Within DFT (LDA), WTaSe2Te2 (space group P3m1) (under 8 GPa pressure) is found to have an average DOS within approximately ±0.2 eV of the Fermi level of 0.609 states/eV per atom. Sr2TiMoS6 (space group I4/m) was studied in DFT (LDA), where its net magnetization equals 0.00 μB per atom. Within PW91, rhombohedral Al4C3 ((0001) plane strained biaxially by +1.6%) is found to have a theoretical direct gap Eg,dir of 2.010 eV. Within rev-vdW-DF2, SnGe7Si4 (space group P3m1) is found to have a theoretical Eg of 0.00 eV. Ti3Sn3S2O2 (space group C2) (on the lattice of Ti3Ge3S2O2) was studied in DFT-PBE, where its average DOS within approximately ±0.2 eV of the Fermi level equals 0.708 states/eV per atom. Ta3NbO10 (space group Amm2) (+1.5% uniaxial strain along [100]) was studied in DFT-PBEsol, where its V/N equals 17.4 Å^3/atom. Within DFT-PBEsol, W2MoSi6 (space group C222) ((001) plane strained biaxially by -0.75%) is found to have an elastic strain energy of 2.179 meV atom⁻¹ and an average in-plane stress (tensile positive) of -3.461 GPa. NbMoS2Se2 (space group P-6m2) (+1.5% biaxial strain in the (0001) plane) was studied in GFN1-xTB (tight binding) (remark: doubtful: it relaxed to a cell whose proportions differ from the given one's by over 8%), where its average DOS within approximately ±0.2 eV of the Fermi level equals 0.864 states/eV per atom, its elastic strain energy equals 3.888 meV atom⁻¹ and its average in-plane stress (tensile positive) equals 2.186 GPa. Within DFT-PBEsol, TiNbAlC (space group P-3m1) (-4.5% uniaxial deformation along [0001]) is found to have an average DOS within approximately ±0.4 eV of the Fermi level of 0.368 states/eV per atom, an elastic strain energy of 22.55 meV atom⁻¹ and a uniaxial stress (tension positive) of -11.26 GPa. Within DFT-PBEsol, K3NaTe2O6 (space group P-3) (-2.4% biaxial strain in the (0001) plane) is found to have a theoretical direct gap Eg,dir of 3.775 eV. Within DFT-PBE, Pb2SnTiO6 (space group P4/mmm) (under 2 GPa pressure) is found to have a theoretical Eg of 1.82 eV. Within vdW-DF, ZrReS4 (space group P-6m2) is found to have an average DOS within approximately ±0.2 eV of the Fermi level of 0.554 states/eV per atom and a max. atomic spin moment ms of 0.000 Bohr magnetons. ScBN2 (space group C2/m) was studied in DFT-PBE, where its unit cell dimension a equals 11.20 Å, its lattice parameter b equals 2.702 Å, its cell length c equals 5.508 Å, its crystallographic density Dx equals 3.701 g/cm^3, its mean nearest-neighbor separation equals 1.653 Å and its lattice angle β of the conventional cell equals 115.7 degrees. Within DFT (r2SCAN), NiCo3 (space group Pm-3m) is found to have a c12 of 190.4 GPa, a c44 of 168.3 GPa, a max. atomic spin moment ms of 1.933 Bohr magnetons, a Voigt-Reuss-Hill Poisson ratio ν_VRH of 0.314, a polycrystalline longitudinal elastic wave velocity vl of 6.053 km s⁻¹ and a transverse elastic wave velocity in the polycrystal of 3.152 km s⁻¹. Within MACE-MPA-0 (machine-learned potential), HfSi2 (space group Immm) (remark: doubtful: it relaxed to a cell whose proportions differ from the given one's by over 8%) is found to have an E_f of -0.32 eV atom⁻¹. Within hybrid DFT (HSE06), ordered Sn0.125Ge0.875 (space group P3m1) is found to have a theoretical Eg of 0.00 eV. In experiments on Sn0.125Ge0.875 (alloy, Fd-3m), the band gap is 0.46 eV (film, 295 K, photoluminescence peak). Within PBE+D3(BJ), CuCl2 (space group P4/mmm) is found to have a V/N of 25.0 Å^3/atom. In the lab, CuCl2 (C2/m) shows a volume of 21.92 Å³/atom (diffraction). Cu2InAlO4 (space group C2/m) was studied in DFT-PBEsol, where its CBM effective mass equals 0.52 m0. Within WC, Sn3Se2Te (space group Immm) is found to have a V/N of 28.7 Å^3/atom. VNbO4 (space group Cmmm) (magnetic ordering: ferromagnetic) was studied in DFT (r2SCAN), where its average DOS within approximately ±0.4 eV of the Fermi level equals 0.420 states/eV per atom, its spin polarisation near the Fermi level equals 83.56 % and its max. atomic spin moment ms equals 1.326 Bohr magnetons. Within DFT-PBE, FeNiB2 (space group Amm2) ((001) plane strained biaxially by -1.5%) is found to have a V/N of 7.9 Å^3/atom. ZrSi (space group P63/mmc) (+0.8% biaxial strain in the (0001) plane) was studied in DFT-PBEsol, where its elastic strain energy equals 0.998 meV atom⁻¹ and its average in-plane stress (tensile positive) equals 1.085 GPa. Zr2Cr2WRe (space group C2/m) (on the lattice of Zr2V2WRe) was studied in DFT (r2SCAN), where its average DOS within approximately ±0.2 eV of the Fermi level equals 0.531 states/eV per atom. ScTaZnAs (space group Pmmn) was studied in DFT (LDA) (remark: doubtful: it includes the strain energy of another functional's geometry), where its E_f equals -0.36 eV atom⁻¹.